Simulation summary

| compound | space group | system | experiment | method | remark | result |
|---|---|---|---|---|---|---|
| Sr2Ge | Fm-3m, #225 | temperature: 600, bands: hse06, carriers: electrons, doping: 19 | - | perturbation theory (r2SCAN) | - | electronic permittivity, as AMSET was given it 9.6 |
| Sc4Ru2ZnAl | P4/mmm, #123 | (110) face | - | r²SCAN | - | work function 3.42 eV |
| BaBiO3 | Pm-3m, #221 | - | - | r²SCAN | - | least plasma energy over polarisations 4.06 eV; ratio of the second-greatest to the greatest of the three principal plasma energies 1; share of sunlight that a flat surface absorbs 51 %; transmittance of daylight through a film 10 nm thick 96 %; plasmonic quality −ε1/ε2 at 633 nm 0.00; reflectance at 633 nm 0.00 % |
| SOF2 | Pca2_1, #29 | (011) face | - | r2SCAN+rVV10 | may be polar | surface energy 0.24 J/m² |
| Cs6InO3 | C2/m, #12 | wavelength: 555, thickness: 200 | - | r2SCAN+rVV10, from the optical spectrum | - | plasma energy of the free electrons 1.76 eV |
| Tl3PbNbO5 | Cm, #8 | - | - | HSE | - | energy of formation -1.44 eV per atom |
| VS | Pmmn, #59 | - | - | r²SCAN | - | bulk modulus 91 GPa |
| ordered Ga0.25Al0.75N | Pmn2_1, #31 | temperature: 300 | - | HSE | - | lattice thermal conductivity along c at 300 K by the Boltzmann equation in HSE06 127.09 W/(m K) |
| AlGe2AsO8 | Immm, #71 | - | - | r²SCAN | - | energy of formation -1.98 eV per atom |
| Dy9S8F11 | C2/m | - | - | r2SCAN+rVV10 | 4f levels left out | computed band gap 1.68 eV |
| LaCo4Sn3Sb9 | R3, #146 | temperature: 300, bands: hse06, carriers: electrons, doping: 19 | - | strained cells' stresses (r2SCAN+rVV10) | - | longitudinal modulus, as AMSET was given it 186 GPa |
| chalcopyrite ZnGeP2 | I-42d | temperature: 300, mass of: Zn, mass: 9.0 | - | Boltzmann equation in r2SCAN, with Zn's mass set to 9 | - | mean lattice thermal conductivity at 300 K by the Boltzmann equation in r2SCAN, with one element's mass changed 50.66 W/(m K); lattice thermal conductivity in its best direction at 300 K by the Boltzmann equation in r2SCAN, with one element's mass changed 50.89 W/(m K); lattice thermal conductivity in its worst direction at 300 K by the Boltzmann equation in r2SCAN, with one element's mass changed 50.55 W/(m K); ratio of the best direction's lattice thermal conductivity to the worst's at 300 K by the Boltzmann equation in r2SCAN, with one element's mass changed 1.01; mean lattice thermal conductivity with one isotope of each element at 300 K by the Boltzmann equation in r2SCAN, with one element's mass changed 58.01 W/(m K); mean width of the phonons, as a share of their frequency, at 300 K by the Boltzmann equation in r2SCAN, with one element's mass changed 0.36 % |
| Cs3In2GaSb12 | C2, #5 | - | - | r²SCAN | - | computed band gap 1.30 eV |
| CaCuSF | P4/nmm | - | - | r²SCAN | - | lattice thermal conductivity along a at 300 K by the Boltzmann equation in r2SCAN 2.49 W/(m K); lattice thermal conductivity along b at 300 K by the Boltzmann equation in r2SCAN 2.49 W/(m K); lattice thermal conductivity along c at 300 K by the Boltzmann equation in r2SCAN 0.93 W/(m K); free path beyond which half of the heat is carried at 300 K by the Boltzmann equation in r2SCAN 2.8 nm; mean lattice thermal conductivity with one isotope of each element at 300 K by the Boltzmann equation in r2SCAN 1.98 W/(m K); share of the heat-carrying phonons' scattering that is by four-phonon collisions at 300 K by the Boltzmann equation in r2SCAN 23.0 % |
| Al7Te10 | R32, #155 | - | - | r2SCAN+rVV10 | - | bulk modulus 24 GPa |
| CuSc3Zr4N8 | R-3m | - | - | r²SCAN | - | density 5.99 g/cm³; cohesive energy 6.59 eV/atom; states at Fermi level 0.153 per eV per atom |
| Zr3Nb2Ge3 | P6_3/mcm, #193 | - | - | r²SCAN | - | density 7.56 g/cm³; energy above competing phases 19 meV/atom; cohesive energy 5.99 eV/atom; states at Fermi level 0.57 per eV per atom |
| CaDy3WMn3B16 | Pm, #6 | double counting: fixed, bands: r2scan, kelvin: 600 | - | r2SCAN+DMFT at 600 K with a fixed double counting | - | resistivity's change with a tenth of the assumed scattering rate 52 % |
| ZnGa2GeO6 | R3 | - | - | r²SCAN | - | volume 9.6 Å³ per atom |
| Pb4Sn2Ta2O13 | C222_1, #20 | (100) face | - | r²SCAN | - | ionization potential 5.74 eV |
| Mg2InBi2 | P-3m1, #164 | - | - | r²SCAN | - | shear modulus 11 GPa; Young's modulus 29 GPa |
| α-GeS | - | (100) face | GeS (orthorhombic (GeS-type, Pnma)): ionisation energy 5.7 eV (photoemission) | r2SCAN+D4 | - | ionization potential 5.46 eV |
| Be2Si | Fm-3m | - | - | r²SCAN | - | shear modulus 60 GPa; Young's modulus 150 GPa |
| ordered GeTe0.25Se0.75 | R3m, #160 | - | - | Boltzmann equation in r2SCAN+rVV10 | - | share of the lattice thermal conductivity that is tunnelling between modes at 300 K by the Boltzmann equation in r2SCAN 9.00 %; ratio of the best direction's lattice thermal conductivity to the worst's at 300 K by the Boltzmann equation in r2SCAN 1.43; lattice thermal conductivity in its worst direction at 300 K by the Boltzmann equation in r2SCAN 1.72 W/(m K); mean width of the phonons, as a share of their frequency, at 300 K by the Boltzmann equation in r2SCAN 2.80 %; mean lattice thermal conductivity in r2SCAN with dispersion forces at 300 K 2.2 W/(m K) |